First-principles data

We ran r²SCAN on monoclinic Ba2F2O2 (space group No. 12) and found that its G-modulus is 30 GPa and its elastic modulus is 78 GPa.

We ran r²SCAN on monoclinic Al4CaH2O12Si2 (space group No. 9) and found that its bulk elastic modulus is 112 GPa.

We ran HSE06 on Gd3NCl6 (space group P-1) and found that its calculated Eg^dir is 4.98 eV.

We ran evGW0 on orthorhombic distrontium germanide and found that its calculated VBM–CBM gap is 1.0 eV.

We ran r²SCAN on the (010) surface plane of orthorhombic Mn3PtTi4 (space group No. 47) and found that its surface energy γ is 2.0 J m-2.

When the (310) surface plane of tetragonal HgSe4SiTl2 (space group No. 121) is calculated with r²SCAN, the surface energy γ is 0.2 J m-2.

When the (110) surface plane of tetragonal BC2Y2 (space group No. 139) is calculated with r²SCAN, the surface energy γ is 1.2 J m-2.

We ran HSE06, with r²SCAN's spin-orbit correction on ilmenite O3SnTi and found that its calculated bandgap of the PV cell absorber is 1.70 eV. As measured, O3SnTi (R-3) has a band gap of 1.82 eV (powder, diffuse reflectance).